| crystal | space group | system | method | remark | result | experiment |
|---|---|---|---|---|---|---|
| LiLa2FeO6 | R-3 | Te substituting for Fe, 1 in 4 | PBEsol | not the ground state | computed width of the largest electronic gap close to EF 1.027 eV; computed energy separation between the highest filled and lowest empty states 0.000 eV | - |
| lanthanum nickel bismuth antimonide LaNi2BiSb | P4/nmm | (100) slab, 4.5 Å film | MS-PBEl | doubtful: it includes the strain energy of another functional's geometry | surface energy 0.70 J/m² | - |
| Ga6NP2As3 | C2 | neutral Ga-on-As antisite (site 1 of 3), 36-atom cell | PBEsol | - | mean outward relaxation of the nearest neighbours around the defect 0.006 Å; largest host-atom relaxation distance 0.155 Å | - |
| potassium strontium niobium oxide KSrNb2O6 | Cmmm | nitrogen-for-oxygen substitution (NO) (site 1 of 2), 1 in 18 | r²SCAN | - | substitution energy 3.10 eV | - |
| Hf1 Se3 Te1 Ti1 | P21/m | neutral interstitial selenium (Se(i)), 24-atom cell, from the pure elements | rVV10 | - | ΔEf 1.45 eV | - |
| magnesium zinc sulfide MgZn2S3 | P31m | chlorine-for-sulfur substitution (ClS) (next to 4 Zn), 1 in 18 | r²SCAN | - | cell parameter a 6.755 Å; c-axis length 6.352 Å; doped-site bond distance d_avg, averaged over the 4 nearest neighbours 2.556 Å; ΔV_atom/V_atom 1.745 % | - |
| molybdenum nitride Mo3N2 | R-3c | (10-11) slab, 8.3 Å film | PBEsol | - | surface energy 2.39 J/m² | - |
| thorium iridium silicide ThIrSi3 | I4mm | neutral thorium vacancy (VTh), 25-atom cell | TASK | - | density of states N(E) averaged over approximately EF ± 0.4 eV 0.288 states/eV per atom | - |
| Nb2CrFe3 intermetallic | P63/mmc | (10-10) slab, 12.5 Å film | r²SCAN | doubtful | computed bandgap energy 0.00 eV | - |
| strontium palladium gallium silicide SrPd2GaSi | P4/nmm | antimony-for-silicon substitution (SbSi), 1 in 8 | HSE06 | doubtful: it includes the strain energy of another functional's geometry | substitution energy -0.37 eV | - |
| InAl5PAs5 | P3m1 | Cd substituting for In, 1 in 4 | HSE06 | doubtful: it includes the strain energy of another functional's geometry | substitution energy 0.89 eV | - |
| strontium calcium indium arsenide Sr2CaIn2As4 | C2/m | - | HSE06 | - | computed minimum direct band gap 0.753 eV; directionally averaged hole effective mass (harmonic mean) 0.469 m_0 | - |
| rubidium manganese iodide Rb2MnI6 | Fm-3m | - | PBEsol | - | elastic stiffness constant C11 13.62 GPa; elastic stiffness constant C12 13.47 GPa; elastic stiffness constant C44 8.09 GPa; maximum local spin moment 3.228 μ_B | - |
| RhCoAl2 | Fm-3m | Ga substituting for Co, 1 in 8 | AM05 | - | density of states N(E) averaged over approximately EF ± 0.4 eV 0.474 states/eV per atom | - |
| W2RuIr4Cu intermetallic | P3m1 | - | MACE-MPA-0 (machine-learned potential) | - | Hill shear modulus 125.7 GPa; E_Hill 331.6 GPa; elastic stiffness constant C11 522.6 GPa; elastic stiffness constant C12 227.6 GPa; elastic stiffness constant C13 197.6 GPa; elastic stiffness constant C33 475.0 GPa | - |
| B1 N1 Ti2 | Cmcm | (001) slab, 6.0 Å film | PBEsol | - | density of states N(E) averaged over approximately EF ± 0.2 eV 0.487 states/eV per atom | - |
| Fe4NiAl3 intermetallic | Cmmm | - | HSE06 | - | total magnetic moment per atom 1.28 μB/atom | - |
| Zr2V3IrGa2 intermetallic | Imm2 | - | HSEsol | - | computed bandgap energy 0.00 eV | - |
| Al3 B1 N1 P3 | Cm | (010) slab, 8.7 Å film | vdW-DF3-opt2 | - | E_vac − E_VBM 5.37 eV | - |
| strontium niobium oxide Sr5Nb4O15 | P-3m1 | - | r²SCAN | - | average volume per atom 13.3 Å3/atom | Sr5Nb4O15 (P-3c1): volume 13.30 Å³/atom (293 K, diffraction) |
| In3 Sb1 Te2 | P-3m1 | (10-10) slab, 3.7 Å film | PBEsol | - | surface energy 0.54 J/m² | - |
| tantalum gallium carbide Ta5Ga2C3 | R-3m | chlorine-for-carbon substitution (ClC) (site 2 of 2), 11.1% Cl | r²SCAN | - | density of states N(E) averaged over approximately EF ± 0.4 eV 0.382 states/eV per atom | - |
| hexagonal Ni3Sn | - | (10-10) slab, 4.5 Å film | r2SCAN+rVV10 | doubtful: it includes the strain energy of another functional's geometry | surface energy 1.73 J/m² | - |
| sodium barium ruthenium oxide NaBa2RuO6 | Fm-3m | (110) slab, 8.7 Å film | HSE06 | doubtful | computed bandgap energy 0.54 eV | - |
| strontium calcium palladium antimonide Sr2CaPd3Sb4 | P-4m2 | - | LDA | - | density of states N(E) averaged over approximately EF ± 0.4 eV 0.434 states/eV per atom | - |
| As1 Cu2 O4 | I41/amd | tin-for-arsenic substitution (SnAs), 1 in 4 | r²SCAN | - | density of states N(E) averaged over approximately EF ± 0.4 eV 0.279 states/eV per atom; electron spin polarization in an energy window around EF -98.78 %; total spin moment per cell 5.001 μ_B; maximum local spin moment 0.490 μ_B | - |
| barium palladium silicide BaPd6Si4 | P-6m2 | gallium-for-silicon substitution (GaSi) (8-fold site), 1 in 12 | HSE06 | - | density of states N(E) averaged over approximately EF ± 0.4 eV 0.312 states/eV per atom | - |
| NiAg2Al4 | I4mm | - | PBEsol | without LO-TO splitting | top zone-centre optical mode 301 1/cm | - |
| cesium mercury bismuth fluoride CsHgBiF6 | P312 | neutral fluorine vacancy (VF), 27-atom cell, from the pure elements | HSE06 | - | ΔEf 3.51 eV | - |
| Al3 As2 Ga1 N2 | P3m1 | neutral arsenic vacancy (VAs) (next to 4 Al), 32-atom cell, from the pure elements | PBEsol | - | ΔEf 1.62 eV | - |
| shandite-type Pd3Pb2Se2 | - | neutral interstitial lead (Pb(i)), 28-atom cell, from the pure elements | r2SCAN+rVV10 | - | ΔEf 2.05 eV | - |
| In7GaP8 | Fmm2 | neutral P vacancy (site 4 of 4), 32-atom cell | r²SCAN | - | mean outward relaxation of the nearest neighbours around the defect -0.271 Å; largest host-atom relaxation distance 0.359 Å | - |